Calculations on MnSi (Pm3̄m) with SevenNet-l3i5 (machine-learned potential) yield a V/N of 11.2 Å3/atom. Experiment gives MnSi (P213) a volume of 11.82 Å³/atom (diffraction).

With PET-OMat-S (machine-learned potential), we obtain for CoV₂RuO₆ (R3) a C11 of 159.7 GPa, a C12 of 148.0 GPa, a C13 of 131.1 GPa, a C33 of 225.1 GPa and a C44 of 81.34 GPa.

Calculations on Ti4Mo4C5 (Cm) (+2% biaxial strain in the (010) plane, other dimensions held) with DFT-PBE yield a mean nearest-neighbor separation of 2.110 angstrom, a shortest C–neighbor distance in the first coordination shell of 2.084 angstrom and a first-shell C bond distance (max.) of 2.210 angstrom.

With PET-OMat-S+D3(BJ) (machine-learned potential), we obtain for Zn₂SnGeN₄ (Pc) a lowest zone-center optical phonon frequency (negative if imaginary) of 103.7 1/cm.

With DFT-PBEsol, we obtain for SnGeSi (Imma) an E_f of 0.11 eV per atom.

Calculations on ZrNbO4 (P-4m2) (-1.5% biaxial strain in the (001) plane) with DFT-r2SCAN yield a lattice parameter a of 3.522 angstrom, a c-axis lattice parameter of 5.172 angstrom, a density of 6.424 g/cm^3, a mean nearest-neighbor separation of 2.038 angstrom, a shortest Zr–neighbor distance in the first coordination shell of 2.053 angstrom and a first-shell Zr bond distance (max.) of 2.053 angstrom.

With DFT (LDA), we obtain for SnPtSe₄ (P3̄m1) a density of states N(E) averaged over approximately E_F ± 0.2 eV of 0.118 states/eV per atom.

With HSEsol, we obtain for NaYOS (Pmm2) a theoretical E_gap of 2.91 eV.

With MACE-MPA-0 (machine-learned potential), we obtain for Al₄P₃As (Cm) (under uniaxial strain of -3.6% in the [010] direction) a strain energy of 10.41 meV per atom and a uniaxial normal stress (compression negative) of -4.347 GPa.

With SevenNet-l3i5+D3(BJ) (machine-learned potential), we obtain for NaLiSbNbO6 (R3) a Voigt–Reuss–Hill shear modulus of 81.98 GPa, a Young's modulus (Voigt–Reuss–Hill average) of 206.2 GPa, a C11 of 252.7 GPa, a C12 of 72.65 GPa, a C13 of 98.88 GPa and a C33 of 228.3 GPa.

Calculations on Cs2TlNiF6 (Fm-3m) with DFT-PBE yield a net magnetic moment μ of 0.10 μ_B/atom.

With DFT-PBEsol, we obtain for GeSn5N8 (F-43m) (+1.5% uniaxial strain along [001]) (remark: doubtful: the gap is so narrow that the bands may be inverted) a CBM effective mass of 0.10 m_e.

With DFT (LDA), we obtain for TiZrN₂ (P6̄m2) (+3% (101̄0) biaxial strain, out-of-plane dimension fixed) a mean nearest-neighbor separation of 2.178 angstrom, a shortest Ti–neighbor distance in the first coordination shell of 2.154 angstrom and a first-shell Ti bond distance (max.) of 2.202 angstrom.

With PBE+D3(BJ), we obtain for Zn₃As₂ (Pn3̄m) a V/N of 20.3 Å3/atom. Experiment gives it a volume of 19.61 Å³/atom (diffraction).

Calculations on In₂GaAlO₆ (P6̄m2) (under uniaxial strain of +1.6% in the [0001] direction) with SCAN (remark: doubtful) yield a hole effective mass (harmonic mean over directions) of 2.140 m_e.

Calculations on Ni₂AgSn (Fm3̄m) (under uniaxial strain of -3% in the [111] direction) with DFT-PBEsol yield a density of states N(E) averaged over approximately E_F ± 0.2 eV of 0.541 states/eV per atom, an average v_F of 6.368 10⁵ m/s, a strain energy of 9.746 meV per atom and a uniaxial normal stress (compression negative) of -7.713 GPa.

Calculations on In₂PAs (P4̄m2) (under uniaxial strain of +4.5% in the [001] direction) with DFT-r2SCAN yield a V/N of 27.4 Å3/atom.

Calculations on HfSSe (C2/m) (at 6 GPa) with PET-MAD-S 1.6+D3(BJ) (machine-learned potential) yield a V/N of 21.0 Å3/atom.

With GW (G0W0 from PBE), we obtain for CuPt-ordered InAlP2 (R3m) a theoretical E_gap of 2.00 eV. In experiments on Al0.5In0.5P (alloy, F-43m), the smallest direct gap is 2.61 eV (film, 6e+17 carriers per cm³, p-type cladding layer in laser structure, photoreflectance).

Calculations on MgCu₃O₄ (P4̄3m) (at 4 GPa) with vdW-DF-cx yield a net magnetic moment μ of 0.13 μ_B/atom.

Calculations on LiPO₂H₂ (C2/m) with DFT (LDA) (remark: doubtful: it includes the strain energy of another functional's geometry) yield an E_f of -1.52 eV per atom.

With DFT (LDA), we obtain for ScInN2 (R-3m) an E_f of -1.18 eV per atom.

With SevenNet-l3i5 (machine-learned potential), we obtain for Lu₂TaNbO₈ (C2) (remark: without LO-TO splitting) an ω_max(Γ) of 790 1/cm.

Calculations on NbCrGe (P3m1) with DFT-PBEsol yield an incompressibility of 161 GPa.

Calculations on cubic BaCl₂ with DFT-PBEsol yield an incompressibility of 34 GPa. Measurements on BaCl2 (Pnma) find a bulk modulus of 47.2 GPa.

Calculations on t-ZrO₂ with DFT-r2SCAN yield an ε(0) of 55.4. Measurements on ZrO2 (P42/nmc) find a static permittivity of 26 (tetragonal, ceramic, 298 K, at 100 kHz).

Calculations on 1T-NbSe₂ (-1% (0001) biaxial strain) with r²SCAN+rVV10 yield a density of states N(E) averaged over approximately E_F ± 0.2 eV of 0.561 states/eV per atom, an average v_F of 4.855 10⁵ m/s, a strain energy of 2.289 meV per atom and a mean in-plane stress σ_∥ (positive = tensile) of -1.536 GPa.

With PBE+U, we obtain for CdCr₂B₂O₇ (Pmn2₁) a V/N of 10.3 Å3/atom.

Calculations on Ga₂BAs₃ (P3m1) (-1% (0001) biaxial strain) with MACE-MPA-0 (machine-learned potential) (remark: without LO-TO splitting) yield an ω_max(Γ) of 416 1/cm.

With PET-MAD-S 1.6 (machine-learned potential), we obtain for LiCdPdSn (F-43m) an incompressibility of 76 GPa.

With PET-OMat-S (machine-learned potential), we obtain for B₂NAs (P3m1) (at the lattice parameters of B₂NP) a C44 of 122.9 GPa.

Calculations on PbGeSi₁₄ (P4̄2m) with GFN1-xTB (tight binding) yield an incompressibility of 77 GPa.